DFT results

Crystal	Symmetry	Case	Theory	Calculated band-gap energy [eV]	expt.
Sr$_2$CuO$_2$I$_2$	I4/mmm, #139	-	LDA	0.00	-
WP	-	(100) film, about 9 Å thick	r²SCAN	0.00	-
ordered In$_{0.5}$Ga$_{0.5}$Se	P6$_3$mc, #186	-	HSE06@PBE	1.08	-
beta-silicon nitride	P6$_3$/m, #176	(0001) slab, 4.4 Å film	PBE0@PBE	3.43	bulk Si3N4 (amorphous): band gap 5.0 eV (approximate value)
tantalum pentoxide	Pbam, #55	-	HSE06@PBE	4.80	Ta2O5 (phase not stated): band gap 4.2 eV (300 K)
wurtzite-derived magnesium germanium nitride	-	-	PBE0@PBE	4.96	MgGeN2 (Pna21): band gap 4.28 eV (film, optical transmittance)
HfSSe	Cm, #8	freestanding sheet, 2 layers	PBE0@PBE	2.26	-
CdFeBr$_4$	C2/m, #12	freestanding sheet, 1 layer	rVV10	0.00	-
rock salt holmium bismuthide	-	-	WC	0.00	band gap 0 eV (metallic, no gap)
ZrSnTe4	P2/m	-	optB88-vdW	0.00	-
Cd4TeSe3	P-43m	-	PBE0@PBE	1.90	-
Ga$_2$AlNP$_2$	Imm2, #44	(100) slab, 7.3 Å film	GGA-PBE	0.46	-